Computed values

rock salt LaS by PW91 -> volume 25.7 Å³ per atom; vs measured: volume = 24.24 Å³/atom (diffraction)
hexagonal MoN3W2 [No. 187] by WC -> volume 10.2 Å³ per atom
ZrI2, sheet by DFT-PBEsol -> electron affinity 3.70 eV
orthorhombic Ba3O7Ti2 [No. 42], -1% (001) biaxial strain by DFT-PBE (remark: doubtful) -> hole mass (harmonic mean over directions) 1.380 m_e
moissanite-6H (CSi), relaxed from P63mc polymorph 2 by DFT (LDA) -> energy relative to the R3m structure -0.78 meV/atom
Cs2CuNiF6 [P4/mmm] by PBE+U -> lattice constant a 4.244 Å, lattice constant c 8.535 Å
ordered Bi2S0.5SeTe1.5, 2D form by PET-OMAD-S (machine-learned potential) -> mean in-plane Young's modulus of the sheet 49.81 N/m
AsP, 2D form, in-plane strain: -1.5%, biaxial by PET-OMat-S (machine-learned potential) -> energy relative to the unstrained cell 3.860 meV/atom, mean in-plane stress, positive in tension -1.043 N/m
cubic BaO3Ti [No. 221], at the lattice parameters of SrTiO3 by PBE0 -> calculated band gap 4.03 eV; vs measured: unstrained BaO3Ti (Pm-3m): band gap = 3.41 eV (thermal gap from high-temperature equilibrium conductivity (above 600 C), conductivity minimum vs PO2)
trigonal CoPt2Si6 [No. 164] by DFT-PBEsol -> formation energy -0.54 eV per atom
orthorhombic ordered Hf0.5Ti0.5Si2 [No. 38], ε = +1.5% along [100], all other strain components zero by DFT-PBEsol -> mean distance to the nearest neighbour 2.543 Å, shortest distance from Si to its first shell of neighbours 2.421 Å, longest distance from Si to its first shell of neighbours 2.778 Å
monoclinic CrF3K, (001) in-plane biaxial strain of -2.4%, no out-of-plane cell relaxation by DFT-PBE -> magnetic moment 0.80 μB per atom
rhombohedral AgAl2Cu2 [No. 160] by SevenNet-l3i5 (machine-learned potential) -> formation energy -0.09 eV per atom
alpha-Fe2O3 [R-3c], no spin by vdW-DF-cx -> volume 8.4 Å³ per atom; vs measured: Fe2O3 (R-3c): volume = 10.06 Å³/atom (diffraction)
As6SSe4Te4, 2D form, at the lattice parameters of Sb6SSe4Te4 by PBEsol0 (remark: doubtful: a control may not isolate what it is meant to, or may not be quite as described) -> calculated band gap 2.00 eV
trigonal CSi3 [No. 156], +1% (0001) biaxial strain by DFT (LDA) -> density of states within about 0.2 eV of the Fermi level 0.163 states/eV per atom
ottemannite S3Sn2 [No. 62], +1% (010) biaxial strain by rVV10 -> volume 24.9 Å³ per atom; vs measured: unstrained S3Sn2 (Pnma): volume = 23.28 Å³/atom (diffraction)
trigonal ordered In0.5Ga0.5N [No. 156], -1.5% uniaxial deformation along [11-20] by MACE-MPA-0 (machine-learned potential) -> volume 13.7 Å³ per atom
orthorhombic ordered K0.5Rb1.5NiO2 [No. 38], +1.2% (001) biaxial strain by DFT-HSE06 -> magnetic moment 0.40 μB per atom
cubic FeNi [No. 221] by DFT (LDA) -> density of states within about 0.2 eV of the Fermi level 1.585 states/eV per atom, mean Fermi velocity 2.477 10⁵ m/s, spin polarisation near the Fermi level -80.41 %, largest spin moment on one atom 2.526 μB; vs measured: Fe0.5Ni0.5 (alloy, Fm-3m): ordered moment = 2.54 μB (single crystal, for Fe, 300 K, disordered, neutron scattering)
rhombohedral Li2O6WZr [No. 146], (0001) in-plane biaxial strain of -4.5%, no out-of-plane cell relaxation by HSE06@PBE -> calculated band gap 5.08 eV
hcp Zr by DFT-r2SCAN -> lattice constant a 3.241 Å, lattice constant c 5.166 Å, density 6.445 g/cm³, mean distance to the nearest neighbour 3.190 Å; vs measured: a = 3.23, c = 5.15 Å (α, hcp, phase stable below 840 C), density = 6.49 g/cm³ (hcp, 298 K)
magnesite (CMgO3) [No. 167], +1% (0001) biaxial strain by PET-MAD-S 1.6 (machine-learned potential) (remark: without LO-TO splitting) -> highest zone-center phonon 1432 cm⁻¹; vs measured: unstrained CMgO3 (R-3c): highest zone-centre phonon = 1446 cm⁻¹ (single crystal, Raman)
rhombohedral ordered Sn0.5Ge2.5N4 [No. 166], (11-20) in-plane biaxial strain of -2.4%, no out-of-plane cell relaxation by DFT-PBEsol -> electron effective mass 0.31 electron masses
β-Ge3N4 [No. 176], +1% uniaxial deformation along [1-100] by PET-MAD-S 1.6+D3(BJ) (machine-learned potential) -> energy relative to the unstrained cell 0.703 meV/atom, uniaxial stress, positive in tension 2.022 GPa
CuMnO2 [P-1], at 1.5 GPa by mBJ -> magnetic moment 0.00 μB per atom
orthorhombic AgCl5K4 [No. 71] by DFT-PBE -> volume 30.0 Å³ per atom
tetragonal CoNb2Ru [No. 123] by DFT-PBE -> magnetic moment 0.00 μB per atom
tetragonal O6SnSr2Ti [No. 123], at the lattice parameters of Ba2TiSnO6 by DFT-PBE -> mean distance to the nearest neighbour 2.183 Å, mean distance from the Sr site to its 12 nearest neighbours 2.901 Å
trigonal CHfMoN [No. 156] by DFT (LDA) -> density of states within about 0.2 eV of the Fermi level 0.336 states/eV per atom, mean Fermi velocity 3.690 10⁵ m/s
rhombohedral GeS2Sb2Te2 [No. 160] by DFT (LDA) (remark: without LO-TO splitting) -> highest zone-center phonon 239 cm⁻¹
orthorhombic Cr4P2Tb [No. 58] by DFT-PBE -> lattice constant a 6.532 Å, lattice constant b 7.450 Å, lattice constant c 3.919 Å